First-principles data

| Compound | Space group | Case | Method | Volume [Å³ per atom] | observed |
|---|---|---|---|---|---|
| Pb5Se4Te | R-3m | at 8 GPa | PET-MAD-S 1.6 (machine-learned potential) | 26.9 | - |
| Si2CGe | Pmm2 | - | DFT-r2SCAN | 15.5 | - |
| CSi4 | C2/m | - | DFT (LDA) | 15.3 | - |
| beta-brass (CuZn) | Pm-3m | - | rev-vdW-DF2 | 12.8 | volume = 12.77 Å³/atom (diffraction) |
| GaB4P4Sb | Imm2 | - | DFT-HSE06 | 14.3 | - |
| CdZn3Se2STe | Cm | - | Stillinger-Weber (force field) | 24.7 | - |
| Zr2Si3C4Ge | I-4m2 | - | TM | 14.3 | - |
| Hg3SSe2 | Cc | - | DFT (LDA) | 27.0 | - |
| RhGeO4 | Cmmm | uniaxial [010] strain of +2% | DFT-PBEsol | 10.1 | - |
| CaSnO3 | C2/m | - | rigid-ion Morse (force field) | 13.7 | CaSnO3 (Pm-3m): volume = 10.97 Å³/atom (diffraction) |
| NaCu2 | Fd-3m | - | DFT-HSE06 | 16.1 | - |
| titanium digermanide | P6_222 | - | DFT-r2SCAN | 15.8 | TiGe2 (Fddd): volume = 15.97 Å³/atom (diffraction) |